Formula	Space group	System	measured	Theory	Result
alpha-PbO2-type SnO$_{2}$	-	-3% biaxial strain in the (100) plane	SnO2 (Pbcn): a = 4.714, b = 5.727, c = 5.214 Å (powder, X-ray diffraction, on the paper's own axes); unstrained SnO2 (tetragonal, hexagonal or orthorhombic): density 6.95 g/cm³	r²SCAN	a-axis lattice constant 4.903 Å; b-axis lattice constant 5.580 Å; length of lattice vector c 5.091 Å; theoretical density 7.187 g/cm³; mean NN distance 2.020 Å; shortest Sn–neighbor distance in the first coordination shell 2.020 Å
Sr6TeS4Se	C2/m	-	-	HSE	a-axis lattice constant 7.596 Å; b-axis lattice constant 13.14 Å; length of lattice vector c 7.592 Å; theoretical density 4.008 g/cm³; mean NN distance 3.013 Å; lattice angle β of the conventional cell 109.8 degrees
CuAg$_{3}$Zn$_{2}$Si$_{2}$S$_{8}$	P1	-	-	r²SCAN	a-axis lattice constant 6.362 Å; b-axis lattice constant 6.842 Å; length of lattice vector c 7.352 Å; theoretical density 4.310 g/cm³; mean NN distance 2.236 Å; shortest S–neighbor distance in the first coordination shell 2.110 Å
C28H20N2O4	C2/c	-	a = 23.385, b = 5.364, c = 17.487 Å (single crystal, 123 K, single-crystal X-ray diffraction, on the paper's own axes)	r2SCAN+D3(BJ)	a-axis lattice constant 23.28 Å; b-axis lattice constant 5.301 Å; length of lattice vector c 17.30 Å; theoretical density 1.489 g/cm³; mean NN distance 1.159 Å; lattice angle β of the conventional cell 110.4 degrees
MnIrZn4	C2/m	+0.5% uniaxial strain along [100]	-	r²SCAN	a-axis lattice constant 9.065 Å; b-axis lattice constant 4.231 Å; length of lattice vector c 5.342 Å; theoretical density 10.24 g/cm³; mean NN distance 2.498 Å; shortest Mn–neighbor distance in the first coordination shell 2.671 Å
ReSTe	F$\bar{4}$3m	+1% biaxial strain in the (111) plane	unstrained ReSTe (F-43m): a = 10.044 Å (296 K, diffraction)	r²SCAN	a-axis lattice constant 10.18 Å; theoretical density 8.701 g/cm³; mean NN distance 2.497 Å; shortest Re–neighbor distance in the first coordination shell 2.331 Å; first-shell Re bond distance (max.) 2.333 Å; lattice strain perpendicular to the (111) planes -0.557 %
MoPt$_{2}$Se$_{5}$Te	Cm	-0.75% uniaxial strain along [010]	-	r2SCAN+rVV10	a-axis lattice constant 6.178 Å; b-axis lattice constant 11.05 Å; length of lattice vector c 6.441 Å; theoretical density 8.046 g/cm³; mean NN distance 2.482 Å; shortest Mo–neighbor distance in the first coordination shell 2.386 Å
layered perovskite Sr$_{2}$RuO$_{4}$	-	at 15 GPa	Sr2RuO4 (K2NiF4 type, I4/mmm) at ambient pressure: a = 3.87, c = 12.74 Å, density 5.911 g/cm³	r²SCAN	a-axis lattice constant 3.759 Å; length of lattice vector c 12.42 Å; theoretical density 6.438 g/cm³; mean NN distance 2.056 Å; shortest O–neighbor distance in the first coordination shell 1.880 Å; first-shell O bond distance (max.) 2.041 Å